Simulation summary

Mg2O4Si (space group Fd-3m); DD-r2SCANH; calculated VBM–CBM gap 9.1 eV; vs measured: Mg2O4Si (Pnma): optical gap = 8.4 eV (optical absorption and reflectivity)
BaCo2Si2 (space group I4/mmm); TM; calculated VBM–CBM gap 0.0 eV